DFT results

Pb4NiIr (P4/mmm) by PBEsol => volume 23 Å³/atom
ordered MgS0.2Te0.8 (I-4) by PET-MAD-S 1.6 (machine-learned potential) => volume 31 Å³/atom
ZnCuPd (I4mm) by HSE06 (remark: doubtful: it relaxed to a cell whose proportions differ from the given one's by over 8%) => volume 14 Å³/atom
Co3IrSi4 (R3) by PET-OMAD-S (machine-learned potential) => volume 11 Å³/atom
HgNa2Se2 (I4/mmm), (001) in-plane biaxial strain of +1.6% by PET-OMat-S (machine-learned potential) => volume 32 Å³/atom
InHgNO (Pmc21) by r2SCAN => volume 17 Å³/atom
LaPd2Sb (R-3m) by PET-OMAD-S (machine-learned potential) => volume 22 Å³/atom
WBaF6 (Fm-3m) by SevenNet-l3i5 (machine-learned potential) => volume 25 Å³/atom
GaN (R3m), +0.8% biaxial strain in the (0001) plane by PBEsol => volume 12 Å³/atom; vs experimental value: unstrained GaN (P63mc): volume = 11.52 Å³/atom (diffraction)
ZnSe (P3m1) by r2SCAN+SOC => volume 23 Å³/atom; vs experimental value: ZnSe (F-43m): volume = 22.76 Å³/atom (diffraction)
Ga2InP3 (C222) by GFN1-xTB (tight binding) => volume 23 Å³/atom
HfTiMnIr (P4mm) by r2SCAN => volume 15 Å³/atom
Zn2SnTe2Se2 (P2) by AM05 => volume 28 Å³/atom
Mg4CuZn (I422) by HSE06 => volume 19 Å³/atom
KNCO (R3m) by PBE0 => volume 20 Å³/atom
ScIr3B2 (P6/mmm) by r2SCAN => volume 13 Å³/atom